Calculated properties

DFT (r2SCAN) run on ZnFeMn6N2 [P4/mmm, #123] finished: density ρ = 6.55 g/cc, ΔE vs. competing phases = 26 meV/atom, energy of cohesion = 3.81 eV/atom, DOS(EF) = 0.41 per eV per atom
DFT (r2SCAN) run on Ga5Fe6 [C2/m, #12] finished: density ρ = 7.84 g/cc, ΔE vs. competing phases = 11 meV/atom, energy of cohesion = 3.94 eV/atom, DOS(EF) = 0.41 per eV per atom
hybrid DFT (HSE06) run on Bi2Sn2Te5 [P-3m1] (remark: without spin-orbit coupling) finished: calculated band gap = 0.7 eV
hybrid DFT (HSE06) run on Co2Te3O8 [C2/c, #15] finished: Young's modulus E from the HSE06 hybrid functional = 65 GPa, shear modulus (HSE06) = 25 GPa, B (HSE06) = 48 GPa, specific modulus of elasticity = 12.0 GPa cm³/g; vs lab value: bulk modulus = 40 GPa (powder, synchrotron X-ray diffraction in neon)
DFT (r2SCAN) run on Al3Mn [Cmcm, #63] finished: maximum local magnetic moment = 2.53 μ_B, net magnetization = 0.00 T, Fermi-level spin polarization magnitude = 0.00 %, energy advantage of parallel spin alignment over the best alternative arrangement = -114 meV per magnetic atom
r2SCAN+DMFT at 600 K with a fixed double counting run on AlGa2Fe6 [C2/m, #12] finished: smaller of the magnetic-ion shares of the valence and conduction band edge states in DMFT, taken as 0 when no gap exists or a wide band sets it = 0.00 %
DFT (r2SCAN) run on NiYC [P4_2/mmc, #131] finished: total magnetic moment per atom = 0.0 Bohr magnetons per atom
r2SCAN+rVV10 run on Zr2N2S [P6_3/mmc, #194] finished: density ρ = 5.56 g/cc, ΔE vs. competing phases = -187 meV/atom, energy of cohesion = 6.97 eV/atom
DFT (r2SCAN) run on Al2Au7Mg [I4/mmm, #139] finished: total magnetic moment per atom = 0.0 Bohr magnetons per atom
PBEsol+DMFT at 600 K with a fixed double counting, paramagnetic run on NiZr2As2 [P6_3/mmc, #194] finished: Eg (DMFT, paramagnetic) = 0.0 eV, correlation-induced mass enhancement calculated with DMFT = 1.03, DMFT-calculated electronic heat capacity coefficient per f.u. = 1.9 mJ/(mol K²), largest unscreened (instantaneous) local moment along one axis within DMFT = 0.95 μ_B, max. long-lived local moment mz (DMFT, PM phase) = 0.00 μ_B
DFT (r2SCAN) run on SrZrO3 [Pnma] finished: mean atomic volume = 14 Å³/atom; vs lab value: volume = 13.79 Å³/atom (diffraction)
DFT (r2SCAN) run on LaNiO4 [P-1, #2] finished: calculated Eg^dir = 0.74 eV
r2SCAN+U run on Ni5Cs6F16 [Cmce, #64] finished: mean atomic volume = 18 Å³/atom
hybrid DFT (HSE06) run on BiCl3 [R3m, #160] finished: calculated Eg^dir = 4.99 eV
DFT (r2SCAN) run on Ga2Ag2TeS3 [C2, #5] finished: total magnetic moment per atom = 0.0 Bohr magnetons per atom
DFT (r2SCAN) run on SnPd2Pa [Fm-3m, #225] finished: modulus of elasticity in shear = 28 GPa, tensile modulus = 80 GPa
DFT (r2SCAN) run on CsClO3 [R3m, #160] finished: total magnetic moment per atom = 0.0 Bohr magnetons per atom
hybrid DFT (HSE06) run on Cu2B2Se3S [C2, #5] finished: calculated Eg^dir = 2.36 eV, calculated band gap including spin-orbit coupling = 2.34 eV
the RPA on the spins' coupling (on r2SCAN+U's orbitals) run on jacobsite (Fe2MnO4) finished: RPA energy difference ΔE = E(AFM) − E(FM) = -161 meV per magnetic atom, exchange coupling J through a single anion (RPA) = -20.2 meV
r2SCAN+U run on GeV3O9 [P4/ncc, #130] finished: maximum local magnetic moment = 0.67 μ_B, net magnetization = 0.00 T, energy advantage of parallel spin alignment over the best alternative arrangement = -2 meV per magnetic atom
r2SCAN+U run on SrCr10O15 [Cmce] finished: maximum local magnetic moment = 2.76 μ_B, net magnetization = 0.00 T, energy advantage of parallel spin alignment over the best alternative arrangement = -72 meV per magnetic atom
DFT (r2SCAN) run on Al2Rh3Sc [P-3m1, #164] finished: modulus of elasticity in shear = 99.9 GPa, tensile modulus = 255 GPa
HSE06, with r2SCAN's spin-orbit correction run on orthorhombic YF3 [Pnma, #62] finished: calculated band gap Eg in the photovoltaic cell = 10.26 eV
DFT (r2SCAN) run on Mn2Fe3Al [Cmmm] finished: bulk elastic modulus = 132 GPa